Computed values

[r2SCAN+SOC] Ag1 Al1 (space group R-3m, no. 166): DOS near EF (about ±0.2 eV) = 0.333 states/eV per atom
[PBE0@PBE] NaCl-type AgCl (001), 21.8 Å slab: E_vac − E_CBM = 3.68 eV; vs measured: AgCl (Fm-3m): electron affinity 3 eV
[SevenNet-l3i5 (machine-learned potential)] B1 InN: heat of formation = 0.26 eV atom⁻¹; vs measured: InN (P63mc): formation enthalpy -17 kJ/mol
[DFT (PBEsol)] MgZnS2 (space group R3m), (11-20) surface, 5.8 Å film: E_vac − E_CBM = 3.27 eV
[r2SCAN meta-GGA] β-Sn3N4 (space group P6_3/m, no. 176): heat of formation = 0.21 eV atom⁻¹
[HSE06@PBE] γ-GaSe (space group R3m, no. 160), sheet, 1 monolayer: calculated band gap = 2.84 eV; vs measured: GaSe (R3m): band gap 3.0 eV (film, doped, 2 layers, 77 K, Scanning tunnelling spectroscopy)
[DFT (PBEsol)] Nb1 O5 Ta1 (space group Pmn2_1, no. 31): calculated band gap = 1.86 eV
[DFT-LDA] alpha-PtO2 (space group P-3m1), sheet, 2 layers: cleavage energy = 0.24 J m⁻²
[MACE-MPA-0+D3(BJ) (machine-learned potential)] Cd1 In4 O8 Zn1 (space group I-4m2, no. 119), point defect H_O (next to 3 In and 1 Zn), 1/16 substitution: substitutional energy = 3.95 eV
[DFT (PBE)] BaZrO3 (space group P4/mmm), under +1.5% of biaxial strain in the (001) plane: a = 4.300 Å, length of lattice vector c = 4.203 Å
[DFT (PBEsol)] Cd5 S7 Zn2 (space group R3m, no. 160), point defect As_S (site 2 of 7), x_As = 14.3%: calculated energy of the lowest unoccupied state relative to the highest occupied state = 0.000 eV
[WC] WP (space group I41md), (110) surface, 4.5 Å film (remark: doubtful: it includes the strain energy of another functional's geometry): γ_surf = 2.02 J m⁻²
[DFT (PBE)] Hf1 La2 O7 Ti1 (space group Imma, no. 74) (remark: doubtful: it includes the strain energy of another functional's geometry): E_mix (ref. La2Hf2O7 and La2Ti2O7, both Fd-3m) = 2.934 meV/atom
[DFT (PBEsol)] hcp Ag: DOS near EF (about ±0.4 eV) = 0.284 states/eV per atom
[HSE06 hybrid DFT] Al1 N4 Sc3 (space group C2/m, no. 12): calculated widest DOS gap near the Fermi level EF = 1.347 eV, calculated energy of the lowest unoccupied state relative to the highest occupied state = 1.347 eV
[r2SCAN meta-GGA] ScInGa2O6 (space group R3): heat of formation = -2.42 eV atom⁻¹